{"formula": "chalcopyrite CuGaS2", "sg": "I-42d, no. 122", "xc": "PET-OMAD-S (machine-learned potential)", "volume per atom [Å³/atom]": 18.3, "experiment": "volume = 18.75 Å³/atom (diffraction)"}
{"formula": "Pb3ZrNb2O9", "sg": "P4mm", "case": "+1.6% uniaxial strain along [001]", "xc": "MACE-MPA-0 (machine-learned potential)", "volume per atom [Å³/atom]": 14.5}